Simulation summary

- LiMnVF6 [#150]: r2SCAN+U formation energy -3.13 eV/atom
- NiAs-type MnSe: DFT (r2SCAN) formation energy -0.93 eV/atom [experiment: MnSe (Fm-3m): formation enthalpy = -156.5 kJ/mol, or -0.8109 eV/atom (powder, 298 K, Knudsen effusion at 1414-1628 K)]
- IrVO5 [#15]: r2SCANh formation energy -1.55 eV/atom
- ordered In0.5Ga0.5O [#61]: DFT (r2SCAN) formation energy -1.51 eV/atom
- SrBi2O4 [#12]: r2SCAN+rVV10 formation energy -1.90 eV/atom
- AlI3Cl4 [#31]: r2SCAN+rVV10 formation energy -0.94 eV/atom
- Sr8Sc4Ga4O19 [#8]: DFT (r2SCAN) formation energy -3.02 eV/atom
- Mg4RhGa3 [#25]: DFT (r2SCAN) formation energy -0.29 eV/atom
- Fe7Co [#123]: r2SCAN+rVV10 formation energy -0.06 eV/atom
- ilmenite-type NaMnCl3: r2SCAN+U+rVV10 formation energy -1.81 eV/atom [experiment: formation enthalpy = -214.5 kcal/mol (298 K, solution calorimetry)]
- CuAlGeTe4 [#82]: hybrid DFT (HSE06) formation energy -0.32 eV/atom
- SrGa2P2 [R-3m]: r2SCAN+rVV10 formation energy -0.79 eV/atom
- Ra2DyNbO6 [#225]: DFT (r2SCAN) formation energy -3.35 eV/atom
- Nb3Te2 [I4/mmm]: rev-vdW-DF2 formation energy -0.34 eV/atom
- Li7Mg2 [P-3m1]: DFT (r2SCAN) formation energy -0.02 eV/atom
- La4ON2 [#166]: rev-vdW-DF2 formation energy -1.74 eV/atom